Computed values

ZrVCSi (R3m), on the lattice of ZrTaCSi by DFT (r2SCAN) => electronic DOS in a window of about ±0.2 eV centered on the Fermi energy 0.557 states/eV per atom, Fermi velocity averaged over the Fermi surface 3.334 10⁵ m/s, spin polarisation in the vicinity of the Fermi level 12.01 %, maximum site-projected spin moment 0.869 μ_B
ordered NiSi0.25Ge0.75 (Pm), under uniaxial strain of +0.5% in the [100] direction by DFT (PBE) => electronic DOS in a window of about ±0.2 eV centered on the Fermi energy 0.290 states/eV per atom, total energy per atom referenced to zero strain 0.148 meV atom⁻¹, uniaxial stress (tension positive) 0.768 GPa
NiPdCo (P3m1), -3% isotropic strain within the (11-20) plane by DFT (r2SCAN) => electronic DOS in a window of about ±0.2 eV centered on the Fermi energy 1.038 states/eV per atom, Fermi velocity averaged over the Fermi surface 3.340 10⁵ m/s, spin polarisation in the vicinity of the Fermi level -72.35 %, maximum site-projected spin moment 2.053 μ_B
In2TeP (Imma) by DFT (PBE) => electronic DOS in a window of about ±0.2 eV centered on the Fermi energy 0.236 states/eV per atom
MoNbS4 (P-6m2), -1.2% biaxial strain in the (0001) plane by PBE+D3(BJ) => electronic DOS in a window of about ±0.2 eV centered on the Fermi energy 0.418 states/eV per atom, total energy per atom referenced to zero strain 4.297 meV atom⁻¹, mean in-plane stress σ_∥ (positive = tensile) -3.251 GPa
WMoO5 (I4mm), at p = 3 GPa by revPBE => electronic DOS in a window of about ±0.2 eV centered on the Fermi energy 0.393 states/eV per atom
Pt3TeSe5 (P3m1) by rev-vdW-DF2 => electronic DOS in a window of about ±0.2 eV centered on the Fermi energy 0.362 states/eV per atom
Sn2AsBr (Amm2), at p = 1 GPa by rVV10 (remark: doubtful) => electronic DOS in a window of about ±0.2 eV centered on the Fermi energy 0.141 states/eV per atom
PdNiB (Pmn21) by DFT (PBE) => electronic DOS in a window of about ±0.2 eV centered on the Fermi energy 0.340 states/eV per atom
SnIn5 (R32), +1% isotropic strain within the (0001) plane by DFT (PBEsol) (remark: doubtful: the k-mesh, or the interpolation on it, may be too coarse) => electronic DOS in a window of about ±0.2 eV centered on the Fermi energy 0.489 states/eV per atom
rutile iridium dioxide by r²SCAN+D3(BJ) => electronic DOS in a window of about ±0.2 eV centered on the Fermi energy 0.468 states/eV per atom
SnAl (P3m1) by rSCAN => electronic DOS in a window of about ±0.2 eV centered on the Fermi energy 0.475 states/eV per atom
EuCd2Sb2 (P-3m1), at 6 GPa by RPBE (remark: doubtful) => electronic DOS in a window of about ±0.2 eV centered on the Fermi energy 0.035 states/eV per atom, spin polarisation in the vicinity of the Fermi level 71.67 %
PtIrGe2 (Pmc21) by DFT (LDA) => electronic DOS in a window of about ±0.2 eV centered on the Fermi energy 0.170 states/eV per atom
face-centered cubic elemental silver by DFT (PBEsol) => electronic DOS in a window of about ±0.2 eV centered on the Fermi energy 0.265 states/eV per atom, Hill shear modulus 33.87 GPa, VRH Young's modulus 92.87 GPa, second-order elastic constant C11 143.7 GPa, second-order elastic constant C12 108.0 GPa, second-order elastic constant C44 51.91 GPa; vs measured: shear modulus = 27 GPa (approximate), Young's modulus = 82.7 GPa (isotropic), C11 = 124 GPa (single crystal, 300 K), C12 = 93.4 GPa (A1, single crystal, 298 K, adiabatic), C44 = 43.7 GPa (single crystal, 293 K, isothermal)
Mo2WNbS5Se3, 2D form by GFN1-xTB (tight binding) => electronic DOS in a window of about ±0.2 eV centered on the Fermi energy 0.586 states/eV per atom
WTi2HfN4 (P3m1), at p = 4.5 GPa by SCAN => electronic DOS in a window of about ±0.2 eV centered on the Fermi energy 0.480 states/eV per atom
Mn3Sn (P63/mmc) by revPBE => electronic DOS in a window of about ±0.2 eV centered on the Fermi energy 0.878 states/eV per atom, spin polarisation in the vicinity of the Fermi level 13.13 %, maximum site-projected spin moment 1.617 μ_B; vs measured: ordered moment = 3 μB (for Mn, by neutron diffraction)
VFeN2 (P-4m2), -3% uniaxial strain along [100] by DFT (PBE) => electronic DOS in a window of about ±0.2 eV centered on the Fermi energy 0.793 states/eV per atom, Fermi velocity averaged over the Fermi surface 2.261 10⁵ m/s, spin polarisation in the vicinity of the Fermi level -1.20 %, maximum site-projected spin moment 0.223 μ_B
ordered W0.5Mo0.5O3 (P4/mmm), at p = 2.5 GPa by TPSS => electronic DOS in a window of about ±0.2 eV centered on the Fermi energy 0.062 states/eV per atom
CsTiCl3 (P63/mmc), -1% biaxial strain in the (0001) plane by DFT (PBE) => electronic DOS in a window of about ±0.2 eV centered on the Fermi energy 0.533 states/eV per atom, spin polarisation in the vicinity of the Fermi level 87.50 %, total energy per atom referenced to zero strain 0.861 meV atom⁻¹, mean in-plane stress σ_∥ (positive = tensile) -0.295 GPa
SeMoO6 (Amm2) by revTPSS => electronic DOS in a window of about ±0.2 eV centered on the Fermi energy 0.240 states/eV per atom
AlB3As4 (Imm2) by PBE+D3(BJ) (remark: doubtful) => electronic DOS in a window of about ±0.2 eV centered on the Fermi energy 0.059 states/eV per atom
BiAuTe2 (P3m1) by DFT (r2SCAN) => electronic DOS in a window of about ±0.2 eV centered on the Fermi energy 0.247 states/eV per atom
Ta2NbTi2C5 (R3m) by AM05 => electronic DOS in a window of about ±0.2 eV centered on the Fermi energy 0.308 states/eV per atom
WNb3TiC5 (R3m) by DFT (PBE) => electronic DOS in a window of about ±0.2 eV centered on the Fermi energy 0.353 states/eV per atom
V2Hf3N5 (R-3m), +3% isotropic strain within the (0001) plane by DFT (PBEsol) => electronic DOS in a window of about ±0.2 eV centered on the Fermi energy 0.544 states/eV per atom, total energy per atom referenced to zero strain 26.23 meV atom⁻¹, mean in-plane stress σ_∥ (positive = tensile) 13.01 GPa
NiAs-type nickel monoantimonide, +2% isotropic strain within the (0001) plane by PBEsol+SOC => electronic DOS in a window of about ±0.2 eV centered on the Fermi energy 0.594 states/eV per atom, Fermi velocity averaged over the Fermi surface 5.395 10⁵ m/s
ordered Hg0.75Zn0.25 (I4/mmm) by PBE+D4 => electronic DOS in a window of about ±0.2 eV centered on the Fermi energy 0.317 states/eV per atom, structural energy difference relative to the Pm-3m form -2.38 meV atom⁻¹
CaF2-type nickel disilicide, shear strain of +2.25% between the [001] and [110] directions by DFT (r2SCAN) => electronic DOS in a window of about ±0.2 eV centered on the Fermi energy 0.273 states/eV per atom, Fermi velocity averaged over the Fermi surface 6.632 10⁵ m/s, total energy per atom referenced to zero strain 1.794 meV atom⁻¹, τ 2.060 GPa
NiFe3P4 (Pm), under uniaxial strain of +1.5% in the [100] direction by DFT (PBE) => electronic DOS in a window of about ±0.2 eV centered on the Fermi energy 0.401 states/eV per atom
V3C2F (P-4m2) by PBE+U => electronic DOS in a window of about ±0.2 eV centered on the Fermi energy 0.237 states/eV per atom, spin polarisation in the vicinity of the Fermi level 88.07 %, maximum site-projected spin moment 1.954 μ_B